Calculated properties

- cubic hafnium(IV) nitride (I$\bar{4}$3d, no. 220): MS2 modulus of elasticity in shear (isotropic) 150 GPa, effective isotropic Young modulus Y 378 GPa, Poisson's ratio of a randomly oriented polycrystal 0.259, elastic constant C$_{11}$ 475 GPa, elastic constant C$_{12}$ 155 GPa, elastic constant C$_{13}$ 155 GPa
- monoclinic gallium oxide, geometry: r2SCAN: QSGW calculated band gap E$_g$ 6.34 eV [experiment: band gap = 4.9 eV (monoclinic)]
- CInTi$_2$ MAX phase: HSE06+D3 lattice parameter a 3.069 Å, c-axis lattice parameter 13.869 Å [experiment: a = 3.13, c = 14.06 Å (MAX phase)]
- romarchite (tin monoxide): hybrid DFT (HSE06) cell volume per atom 18.1 Å3/atom [experiment: volume = 18.13 Å³/atom (296 K, diffraction)]
- U3Si (I4/mcm): DFT-LDA lattice parameter a 5.871 Å, c-axis lattice parameter 8.388 Å [experiment: a = 6.03, c = 8.7 Å (SiU3 type)]
- dicalcium cuprate (Immm, no. 71): HSE06+D3 ΔH$_f$ -2.35 eV atom⁻¹
- cubic copper nitride: revTPSS (remark: the highest polar mode's) ω$_{TO}$(Γ) 679 cm⁻¹
- B$_3$CsGeO$_7$ (Pna2$_1$, no. 33): r2SCANh lattice parameter a 9.562 Å, b lattice parameter 9.844 Å, c-axis lattice parameter 7.006 Å [experiment: a = 9.542, b = 9.823, c = 7.009 Å (293 K, diffraction, on the paper's own axes)]
- Cs$_2$HgS$_8$Sn$_3$ (P2$_1$2$_1$2$_1$, no. 19), using the r2SCAN-rVV10 relaxed structure: r2SCANh calculated band gap E$_g$ 2.61 eV [experiment: band gap = 2.72 eV (orthorhombic)]
- cubic SrTiO3 (Pm-3m): DFT (r2SCAN) lattice parameter a 3.906 Å [experiment: a = 3.905 Å (diffraction)]
- alpha-boron suboxide: optB88-vdW modulus of elasticity in shear (isotropic) 208 GPa, effective isotropic Young modulus Y 477 GPa, Poisson's ratio of a randomly oriented polycrystal 0.150, elastic constant C$_{11}$ 584 GPa, elastic constant C$_{12}$ 121 GPa, elastic constant C$_{13}$ 50.3 GPa [experiment: shear modulus = 207 GPa (polycrystal, 99% dense, pulse-echo ultrasound), Young's modulus = 470 GPa (ceramic, 298 K, with <1% boron, extrapolated to zero porosity)]
- La$_3$Si$_2$ (P4/mbm, no. 127): optB86b-vdW ΔH$_f$ -0.65 eV atom⁻¹
- C15 Mo$_2$Zr: optB88-vdW magnetic moment 0.00 μB/atom
- Ga$_2$GeNa$_2$S$_6$ (Fdd2, no. 43): r2SCAN+D4 cell volume per atom 23.2 Å3/atom [experiment: volume = 23.31 Å³/atom (293 K, diffraction)]
- CeRhAs (Pnma): PBE+D3 magnetic moment 0.00 μB/atom
- L12 trinickel aluminide: B3LYP spin magnetic moment of Ni 0.46 μ_B [experiment: ordered moment = 0.075 μB (cubic Cu3Au type (L1_2), for Ni, magnetisation)]
- rhombohedral Bi2Te3 (R-3m), on the r2SCAN+rVV10 structure: r2SCAN+rVV10 with independent particles and HSE06's gap, where absorption reaches 1 per μm calculated optical bandgap 1.09 eV [experiment: band gap = 0.15 eV (rhombohedral tetradymite, spectroscopy)]
- scheelite-type barium tungstate: optB86b-vdW (remark: without LO-TO splitting) highest phonon wavenumber at q = 0 (without LO–TO splitting) 913 cm⁻¹ [experiment: highest zone-centre phonon = 926 cm⁻¹ (scheelite, single crystal, 300 K, Raman scattering)]
- Ge$_2$Na$_2$S$_6$Zn (Cc, no. 9): B3LYP (remark: it relaxed far from the starting structure) ΔH$_f$ -0.85 eV atom⁻¹
- boron carbide (Cm, no. 8): HSE06+D3 (remark: of the electrons alone, at long wavelengths) refractive index 2.55, linear birefringence 0.0320 [experiment: B4C (R-3m): refractive index = 3.19 (at 18500 nm)]
- ceria (CeO2) (Fm-3m): r2SCAN+D4 cell volume per atom 13.3 Å3/atom [experiment: volume = 13.19 Å³/atom (295 K, diffraction)]
- kesterite-type copper zinc germanium selenide, geometry: r2SCAN: PBEsol-1/2 calculated band gap E$_g$ 0.74 eV [experiment: band gap = 1.38 eV (powder, diffuse reflectance)]
- barium magnesium fluoride (Cmc2$_1$, no. 36): optB88-vdW cell volume per atom 14.7 Å3/atom [experiment: volume = 14.44 Å³/atom (100 K, diffraction)]
- Ba$_2$GaSe$_4$ (P2$_1$/c, no. 14), using the r2SCAN-rVV10 relaxed structure: B3LYP calculated band gap E$_g$ 2.32 eV [experiment: band gap = 1.63 eV (UV/vis/NIR diffuse reflectance)]
- B$_2$Co$_3$Y (P6/mmm, no. 191): DFT (PBEsol) lattice parameter a 4.949 Å, c-axis lattice parameter 2.978 Å [experiment: a = 5.033, c = 3.037 Å (polycrystal, powder XRD)]
- Ag$_2$I$_4$MoO$_{14}$ (C2/c, no. 15): LAK cell volume per atom 15.5 Å3/atom [experiment: volume = 14.80 Å³/atom (293 K, diffraction)]
- chalcopyrite copper gallium sulfide: r2SCAN+D4 (remark: the highest polar mode's) ω$_{TO}$(Γ) 368 cm⁻¹
- chalcopyrite copper indium diselenide (I$\bar{4}$2d, no. 122): r2SCANh modulus of elasticity in shear (isotropic) 24.2 GPa, effective isotropic Young modulus Y 64.1 GPa, Poisson's ratio of a randomly oriented polycrystal 0.328, elastic constant C$_{11}$ 80.5 GPa, elastic constant C$_{12}$ 52.2 GPa, elastic constant C$_{13}$ 52.7 GPa [experiment: shear modulus = 21.81 GPa (polycrystal, 295 K, from pulse-echo speeds of sound), Young's modulus = 68.8 GPa (chalcopyrite, ultrasound), Poisson's ratio = 0.35 (polycrystal, 295 K, from pulse-echo speeds of sound)]
- Fe3Al (Fm-3m): r2SCAN0 spin magnetic moment of Fe 3.32 μ_B [experiment: ordered moment = 1.46 μB (for Fe, Fe II site, average)]
- D022 Ni$_3$V: RPBE lattice parameter a 3.560 Å, c-axis lattice parameter 7.272 Å [experiment: a = 3.54, c = 7.22 Å (D0_22)]
- oldhamite (calcium sulfide): LAK ΔH$_f$ -2.45 eV atom⁻¹ [experiment: formation enthalpy = -482 kJ/mol (cubic)]
- spinel mercury chromium sulfide: vdW-DF3-opt2 magnetic moment 0.86 μB/atom [experiment: saturation moment per atom = 0.8571 μB (2 K, SQUID magnetometry)]